CoPtFeMn in P4mm, tetragonal (-1.2% (100) biaxial strain) was studied in PET-OMat-S (machine-learned potential), where its total energy per atom referenced to zero strain equals 2.083 meV atom⁻¹ and its mean biaxial stress (tension positive) equals -2.025 GPa. Within PET-OMat-S (machine-learned potential), RuAl3Ta4 in Im-3m, cubic (remark: without LO-TO splitting) is found to have an ω_max(Γ) of 300 cm⁻¹. AlWTi in P-6m2, hexagonal was studied in DFT (PBE), where its total density of states (TDOS) at E_F equals 0.460 states/eV per atom and its ⟨v_F⟩ equals 4.920 10⁵ m/s. ε-FeSi in P213 (-0.8% biaxial strain in the (001) plane) was studied in HSEsol, where its theoretical E_g (direct) equals 1.452 eV. In experiments on unstrained FeSi (cubic FeSi (B20), P213), the smallest direct gap is 0.07 eV (single crystal, 7 K, spectroscopic ellipsometry). CoVB2 in I-4m2, tetragonal (under an applied pressure of 2.5 GPa) was studied in DFT (r2SCAN), where its cell volume per atom equals 8.2 Å³ per atom. Within PBEsol+D3(BJ), wurtzite CdSe in P63mc (+3% uniaxial strain along [0001]) (remark: without LO-TO splitting) is found to have an ω_max(Γ) of 189 cm⁻¹. Within PET-MAD-S 1.6 (machine-learned potential), MgO2 in Pa-3, cubic (-0.5% (110) biaxial strain) is found to have a total energy per atom referenced to zero strain of 0.404 meV atom⁻¹ and a mean biaxial stress (tension positive) of -1.391 GPa. Within DFT (PBEsol), TaZr2TiSe8 in C2/m, monoclinic (+1.5% (100) biaxial strain) (remark: doubtful: the average over energy may be far from the value at the Fermi level itself, and can even change the other way) is found to have a density of states within about 0.4 eV of the Fermi energy of 0.362 states/eV per atom. An ultrathin sheet of ordered Sn0.5Ge0.5Se was studied in LAK (remark: doubtful: the k-points may have missed a band edge, or a crossing of bands), where its theoretical VBM–CBM gap equals 1.44 eV. VBaO2S in Pmm2, orthorhombic (FM ordering) was studied in DFT (PBEsol), where its net spin moment equals 0.16 Bohr magnetons per atom. Within CHGNet 0.3.0 (machine-learned potential), Ba2FeNbO6 in Amm2 (-1.5% biaxial strain in the (001) plane, other dimensions held) is found to have a total energy per atom referenced to zero strain of 5.361 meV atom⁻¹ and a mean biaxial stress (tension positive) of -4.316 GPa. rock-salt ZnO was studied in rigid-ion Morse (force field), where its largest normal-mode wavenumber at the simulation cell's Brillouin-zone center equals 724.2 cm⁻¹. Within DFT (PBE), cubic perovskite CsCaF3 in Pm-3m (+3% biaxial strain in the (001) plane, other dimensions held) (remark: doubtful) is found to have a harmonic mean of the directional hole effective masses of 3.889 m0. Within DFT (LDA), ordered Sc0.25Ga0.25Al0.5N in Pm, monoclinic (remark: doubtful) is found to have a harmonic mean of the directional hole effective masses of 1.512 m0. MnMg4O5 in R-3m, rhombohedral was studied in MACE-MPA-0 (machine-learned potential), where its modulus of rigidity (Hill average) equals 92.06 GPa, its isotropic Young's modulus in the Voigt–Reuss–Hill (VRH) scheme equals 228.4 GPa, its elastic tensor component C11 equals 291.6 GPa, its elastic tensor component C12 equals 90.71 GPa, its elastic tensor component C13 equals 65.79 GPa and its elastic tensor component C33 equals 294.4 GPa. Pt3PdGe4 in Pm, monoclinic was studied in DFT (PBEsol), where its cell volume per atom equals 16.1 Å³ per atom.